Simulation summary

orthorhombic CrOCl [#59]
functional: r2SCAN
formation energy: -2.02 eV/atom
measured: formation enthalpy = -566.47 kJ/mol, or -1.957 eV/atom (298 K)

tetragonal La3Si2 [#127]
functional: SCAN
magnetic moment: 0.17 μB/atom

monoclinic Na2Zn3(SeO3)4 [#15]
functional: rVV10
formation energy: -1.29 eV/atom

trigonal CsTa3O6(SeO3)2 [#164]
functional: r2SCAN
cohesive energy: 5.83 eV per atom

pyrochlore Sn2Ta2O7
functional: HSE06+D3
formation energy: -2.22 eV/atom

MnSn2 [I4/mcm]
functional: PBE0
magnetic moment: 1.25 μB/atom

zinc blende BP
functional: r2SCAN
Debye temperature: 1097 K
measured: Debye temperature = 950 K (calorimetric, T→0 limit from published cryogenic heat capacities)

rhombohedral Sc3CrO6 [#148]
functional: PBEsol
highest phonon at Γ with LO-TO splitting: 709 cm⁻¹

Bi4GeTe7 [P-3m1]
functional: rev-vdW-DF2
volume: 33.5 Å³/atom

cubic V3Si
functional: r2SCAN
bulk modulus: 206 GPa
measured: bulk modulus = 176 GPa (300 K)

rhombohedral LaIr3 [#166]
functional: vdW-DF3-opt2
volume: 18.5 Å³/atom

orthorhombic CsGeB3O7 [#33], r²SCAN-relaxed geometry
functional: G0W0 from r²SCAN
calculated least direct gap: 8.32 eV
measured: band gap = 5.76 eV

orthorhombic Ni2Si
functional: r2SCAN
lattice constant a: 4.935 Å
lattice constant b: 3.698 Å
lattice constant c: 7.006 Å
measured: a = 5.007 Å (powder XRD at room temperature, on the paper's own axes)

orthorhombic Th2Se5 [#60]
functional: BEEF-vdW
volume: 25.2 Å³/atom
measured: volume = 24.07 Å³/atom (diffraction)

C15 NbCo2
functional: PBEsol
volume: 12.2 Å³/atom
measured: volume = 12.95 Å³/atom (diffraction)

Bi2Ga4O9 [Pbam]
functional: revPBE+D3
elastic constant C33: 197 GPa
elastic constant C44: 61.4 GPa
elastic constant C66: 68.8 GPa

AlN
functional: revTPSS
formation energy: -1.44 eV/atom
measured: formation enthalpy = -318.2 kJ/mol (hexagonal)

Tm2CdS4 [Fd-3m]
functional: PBEsol
volume: 23.9 Å³/atom

B1 RbF, r²SCAN-relaxed geometry
functional: r²SCAN with independent particles and G0W0's gap
electronic permittivity: 1.93
measured: electronic permittivity = 1.9 (NaCl type, infrared reflectivity oscillator fit)

perovskite KZnF3
functional: PBE+D3
lattice constant a: 4.096 Å
measured: a = 4.06 Å (E2_1 (perovskite type))

orthorhombic BaV2O5(SeO3) [#62]
functional: PBE
volume: 14.9 Å³/atom
measured: volume = 14.02 Å³/atom (296 K, diffraction)

cubic NbN [#225]
functional: BEEF-vdW
elastic constant C33: 655 GPa
elastic constant C44: 68.9 GPa
elastic constant C66: 68.9 GPa
measured: C44 = 117 GPa (295 K, neutron scattering)

Bi4Si3O12 [I-43d]
functional: revPBE
lattice constant a: 10.587 Å
measured: a = 10.294 Å (eulytite)

tetragonal Zn3As2 [#137]
functional: MACE-MPA-0 (a learned potential that was trained on PBE), at its own relaxed structure and not DFT's
volume: 21.4 Å³/atom
measured: volume = 20.33 Å³/atom (diffraction)